When TiC (Fm-3m) is measured, the volume is 10.13 Å³/atom (diffraction). According to PET-MAD-S 1.6 (machine-learned potential), zinc-blende TiC has a V/N of 13.1 A^3/atom.

At the rVV10 level, WTi2S2Se2Te2 (P3m1) shows a V/N of 23.3 A^3/atom.

According to DFT-r2SCAN, W5Ta (P4/mmm) (+1% biaxial strain in the (001) plane) has a V/N of 16.4 A^3/atom.

According to DFT-HSE06, IrFeZn6 (Pmm2) (remark: not the ground state) has a V/N of 14.1 A^3/atom.

At the HSE06+D3(BJ) level, C42H24N16Te2 (P-1) (remark: doubtful: the cell isn't fully relaxed) shows a V/N of 12.0 A^3/atom.

At the DFT-PBEsol level, Sc8BiSbTe6 (Fmm2) (-1% uniaxial strain along [010]) shows a V/N of 25.0 A^3/atom.

According to SevenNet-l3i5 (machine-learned potential), Mo3Si4C7 (R3m) has a V/N of 11.5 A^3/atom.

At the PET-MAD-S 1.6 (machine-learned potential) level, La4AsPTe2 (Pmm2) shows a V/N of 31.4 A^3/atom.

At the DFT-r2SCAN level, La4Pd3Rh (P-1) ((001) plane strained biaxially by -2%) shows a V/N of 24.8 A^3/atom.

According to DFT-r2SCAN, BaSr2Li4 (Immm) has a V/N of 39.6 A^3/atom.

In experiments on CaB2O4 (Pccn), the volume is 10.35 Å³/atom (diffraction). According to DFT-r2SCAN, CaB2O4 (Cccm) has a V/N of 9.7 A^3/atom.

At the r2SCAN+rVV10 level, Ge2Bi2S5 (P-3m1) ((0001) plane strained biaxially by +2.4%) shows a V/N of 23.8 A^3/atom.

At the PET-OMat-S (machine-learned potential) level, Nb2Ni3 (I4/mmm) shows a V/N of 13.9 A^3/atom.

According to rVV10, InAl3STe5 (Cm) (at 1.5 GPa) has a V/N of 29.3 A^3/atom.

According to DFT-PBEsol, VCo3Ge3Si (R3) has a V/N of 12.3 A^3/atom.

According to DFT-r2SCAN, MgCd2Hg2Se5 (C2/m) has a V/N of 23.0 A^3/atom.

At the DFT-r2SCAN level, Mo2Ga2C (P63/mmc) (+1.6% uniaxial strain along [0001]) shows a V/N of 14.6 A^3/atom.

At the GAM level, MgPbP2 (I-42d) shows a V/N of 26.9 A^3/atom.

At the DFT-PBEsol level, Cu5Pd (P4/mmm) shows a V/N of 11.9 A^3/atom.

At the DFT-PBEsol level, AlP (P63/mmc) shows a V/N of 19.4 A^3/atom.

According to DFT-r2SCAN, Ba2OsP2 (I4/mmm) (at 4 GPa) has a V/N of 28.4 A^3/atom.

According to DFT-r2SCAN, CuS2O7 (P-1) has a V/N of 13.5 A^3/atom.

According to PET-OMat-S (machine-learned potential), Fe2TeS6 (P42/mnm) has a V/N of 19.0 A^3/atom.

At the DFT-PBEsol level, Ba2InSbP (P21/m) (P = 1 GPa) shows a V/N of 33.3 A^3/atom.